Computed values

Compound & Space group & System & observed & Theory & Remark & V/N [Å^3/atom] \\
\hline
ordered Mg$_{0.5}$Zn$_{0.5}$O & P3m1, No. 156 & P3m1 chemical order, 12% hetero-pairs & - & rigid-ion Morse (force field) & - & 11.8 \\
AgGaSeTe & Cm, No. 8 & - & - & DFT-PBEsol & - & 22.1 \\
LuTaPtZn & P4mm, No. 99 & - & - & DFT-r2SCAN & - & 18.2 \\
aluminum antimonide (AlSb) & - & under uniaxial strain of -1.6% in the [110] direction & unstrained AlSb (F-43m): volume = 28.86 Å³/atom (diffraction) & PET-MAD-S 1.6 (machine-learned potential) & - & 29.3 \\
InGa$_{6}$Sb$_{7}$ & Imm2, No. 44 & - & - & r²SCAN+D3(BJ) & - & 29.2 \\
Ba$_{2}$ScGaO$_{4}$F$_{2}$ & I4/mmm, No. 139 & - & - & DFT-PBE & - & 14.2 \\
ordered Zn$_{0.5}$Hg$_{0.5}$I$_{2}$ & P-4m2, No. 115 & under uniaxial strain of -0.8% in the [100] direction & - & r²SCAN+rVV10 & - & 37.8 \\
MnPd$_{2}$Sb & Pm-3m, No. 221 & - & MnPd2Sb (Fm-3m): volume = 16.48 Å³/atom (diffraction) & DFT-PBE & - & 17.2 \\
SnGe & Pmma & at 6 GPa & - & PET-MAD-S 1.6 (machine-learned potential) & - & 26.4 \\
ordered ZnS$_{0.4}$Se$_{0.4}$Te$_{0.2}$ & I-4m2, No. 119 & under uniaxial strain of +1% in the [001] direction & - & DFT-PBEsol & - & 22.2 \\
ordered Sn$_{0.2}$Ge$_{0.8}$Se$_{0.2}$Te$_{0.8}$ & Cm, No. 8 & (100) in-plane biaxial strain of -1% & - & r²SCAN+rVV10 & - & 27.0 \\
TaMoN2 & P-6m2 & - & - & MACE-MPA-0 (machine-learned potential) & - & 10.5 \\
ZrTi$_{2}$Ta$_{2}$N$_{5}$ & R3m, No. 160 & - & - & DFT-PBEsol & - & 10.3 \\
germanium nitride (Ge$_{3}$N$_{4}$) & P31c, No. 159 & (0001) in-plane biaxial strain of -2.4% & - & DFT-PBEsol & - & 12.1 \\
ordered Si$_{0.125}$Ge$_{0.875}$ & Pmm2, No. 25 & - & - & DFT-PBE & - & 23.5 \\
TiGe & Fm-3m, No. 225 & - & - & DFT-PBEsol & - & 16.9 \\
ordered Cd$_{0.75}$Hg$_{0.25}$S$_{0.25}$Te$_{0.75}$ & Pmm2, No. 25 & - & - & PET-OMat-S (machine-learned potential) & - & 33.8 \\
CdMnSe2 & R-3m & +1.5% uniaxial strain along [0001] & - & DFT-PBE & - & 21.9 \\
VO2 & Pmc21 & +4.5% biaxial strain in the (001) plane & unstrained VO2 (P21/c): volume = 9.84 Å³/atom (diffraction) & DFT-PBE & not the ground state & 11.3 \\
ordered YSc$_{0.5}$In$_{0.5}$N$_{2}$ & P2/m, No. 10 & (010) in-plane biaxial strain of -1.5% & - & DFT-PBEsol & - & 12.8 \\
CoSn & Pm-3m, No. 221 & - & - & DFT (LDA) & - & 14.6 \\
TiTa$_{2}$NbN$_{4}$ & R3m, No. 160 & at 8 GPa & - & PET-MAD-S 1.6 (machine-learned potential) & - & 10.2 \\
CoNiSi$_{4}$ & R-3m, No. 166 & (0001) in-plane biaxial strain of -2.4% & - & DFT-PBE & - & 12.8 \\
MgEr4Co & F-43m & - & - & DFT-PBE & - & 25.1 \\
ScGa3C3 & P-6m2 & - & - & DFT (LDA) & - & 13.4 \\
ordered AlSe$_{0.625}$S$_{0.375}$ & P3m1, No. 156 & - & - & PBE+D3(BJ) & - & 23.4 \\
GdLaCu4Sn4 & P4mm & - & - & PBE+U & - & 21.5 \\
cubic perovskite potassium bismuthate & - & - & - & DFT-PBEsol & - & 15.0 \\
rorisite (CaFCl) & P4/nmm, No. 129 & - & volume = 17.23 Å³/atom (diffraction) & DFT-PBE & - & 17.5 \\
ordered AlSe$_{0.5}$S$_{0.5}$ & R3m, No. 160 & - & - & PBE+D3(BJ) & - & 22.9 \\
ScCu$_{3}$Se$_{3}$ & R-3, No. 148 & at 5 GPa & - & DFT-PBEsol & - & 16.8 \\
MnCuAsBr & P3m1, No. 156 & at 4 GPa & - & DFT-PBEsol & - & 17.2 \\